{"compound": "HgCd7Al8Sb8Te8", "space_group": "P1", "method": "HSEsol", "magnetic moment [μB/atom]": 0.00}
{"compound": "Sc2TeSe2", "space_group": "Immm", "method": "r²SCAN+rVV10", "density [g/cm³]": 4.68, "energy above competing phases [meV/atom]": 33, "cohesive energy [eV/atom]": 5.02}
{"compound": "Sc4Ni3Ir (001) surface", "space_group": "Pmmm", "system": "no spin", "method": "r²SCAN", "surface energy [J/m2]": 1.47}
{"compound": "trifluorosulfonium tetrafluoroborate ((SF3)(BF4))", "space_group": "Pnma", "method": "r²SCAN+rVV10", "density [g/cm³]": 2.63, "energy above competing phases [meV/atom]": -33, "cohesive energy [eV/atom]": 4.12}
{"compound": "CsRhP", "space_group": "P4/nmm", "method": "vdW-DF3-opt2", "magnetic moment [μB/atom]": 0.00}
{"compound": "BTe", "space_group": "P6_3/mmc", "method": "r²SCAN+rVV10", "bulk modulus [GPa]": 42}
{"compound": "CsTi2OTe2", "space_group": "P4/mmm", "method": "r²SCAN+rVV10", "formation energy [eV/atom]": -1.72}
{"compound": "Rh7Ga", "space_group": "Fm-3m", "method": "r²SCAN", "share of the equilibrium shape on {100} [%]": 13}
{"compound": "Sb5Se (130) surface", "space_group": "Imm2", "method": "r²SCAN+rVV10", "work function [eV]": 4.33}
{"compound": "TaMo6", "space_group": "I4/mmm", "method": "r²SCAN", "elongation of the equilibrium shape": 1.02, "flatness of the equilibrium shape": 1, "share of the equilibrium shape on its main form of face [%]": 31, "mean surface energy of the equilibrium shape [J/m²]": 3.15, "formation energy of a 5 nm particle [eV per atom]": 0.306, "sphericity of the equilibrium shape": 0.97}
{"compound": "MoPdSi", "space_group": "Pnma", "method": "r²SCAN", "formation energy [eV/atom]": -0.36}
{"compound": "Cs2CaF4", "space_group": "I4/mmm", "method": "r²SCAN", "density [g/cm³]": 4.23, "energy above competing phases [meV/atom]": -2, "cohesive energy [eV/atom]": 4.49}
{"compound": "SD-Li2PO2N", "method": "the study of doping limits (r²SCAN+rVV10, against HSE06's band edges)", "n-type doping limit below the conduction-band bottom [eV]": 2.81, "p-type doping limit above the valence-band top [eV]": 1.54, "lower doping limit [eV]": 1.54}
{"compound": "Ba4SnSb4", "space_group": "P4_2/nmc", "method": "r²SCAN+rVV10", "density [g/cm³]": 5.19, "energy above competing phases [meV/atom]": 16, "cohesive energy [eV/atom]": 3.70}
{"compound": "Hf3SnO8", "space_group": "P-1", "method": "r²SCAN+rVV10", "volume [Å³/atom]": 11.6}
{"compound": "SrRh2Ge2", "space_group": "I4/mmm", "method": "r²SCAN", "density [g/cm³]": 7.63, "energy above competing phases [meV/atom]": -110, "cohesive energy [eV/atom]": 4.93, "states at Fermi level [per eV per atom]": 0.26}
{"compound": "Ag8In3 (010) surface", "space_group": "P2_1/m", "method": "r²SCAN", "work function [eV]": 4.43}
{"compound": "Y3AlN", "space_group": "Pm-3m", "method": "r²SCAN", "shear modulus [GPa]": 72, "Young's modulus [GPa]": 172}
{"compound": "rhombohedral antimony telluride", "space_group": "R-3m", "method": "r²SCAN+D4", "formation energy [eV/atom]": -0.13, "measured": "formation enthalpy -59.05 kJ/mol, or -0.1224 eV/atom (powder, 298 K, EMF with glycerol electrolyte)"}
{"compound": "CaCu2S2", "space_group": "P-3m1", "method": "r²SCAN", "formation energy [eV/atom]": -1.10}
{"compound": "PtPb2 (310) surface", "space_group": "I4/mcm", "method": "GGA-PBEsol", "work function [eV]": 4.02}
{"compound": "Cd4SiSe6", "space_group": "Cc", "method": "QSGW", "theoretical band gap [eV]": 2.53, "measured": "band gap 1.95 eV (monoclinic)"}
{"compound": "Hf11N12", "space_group": "P-1", "method": "GGA-PBEsol", "shear modulus [GPa]": 176, "Young's modulus [GPa]": 433}
{"compound": "NaGaGeS4", "space_group": "P2_1/c", "method": "r²SCAN+rVV10", "density [g/cm³]": 2.76, "energy above competing phases [meV/atom]": 43, "cohesive energy [eV/atom]": 3.73}
{"compound": "Sc7Si2Te2", "space_group": "Imm2", "method": "r²SCAN", "largest atomic moment [μB]": 0.39, "magnetisation [T]": 0.00, "size of the spin polarisation at Fermi level [%]": 0.00, "lead of parallel spins over the best other order [meV per magnetic atom]": -4}
{"compound": "OsPdAl2 (103) surface", "space_group": "P4/mmm", "method": "r²SCAN", "surface energy [J/m2]": 2.13}
{"compound": "Ni6ZnGa8", "space_group": "Pm-3m", "method": "r²SCAN", "volume [Å³/atom]": 12.8}
{"compound": "SrAu2Se2", "space_group": "I4_1/amd", "method": "r²SCAN", "theoretical band gap [eV]": 1.87}
{"compound": "YbSi3", "space_group": "I4/mmm", "method": "r²SCAN", "formation energy [eV/atom]": -0.31}
{"compound": "Cs3ZnBr5 (310) surface", "space_group": "I4/mcm", "method": "r²SCAN+rVV10", "surface energy [J/m2]": 0.23}
{"compound": "Ni2SiTe2", "space_group": "P6_3/mmc", "method": "r²SCAN+rVV10", "shear modulus [GPa]": 11, "Young's modulus [GPa]": 29}
{"compound": "Ta2Mo3 (107) surface", "space_group": "I4/mmm", "method": "r²SCAN", "surface energy [J/m2]": 3.18}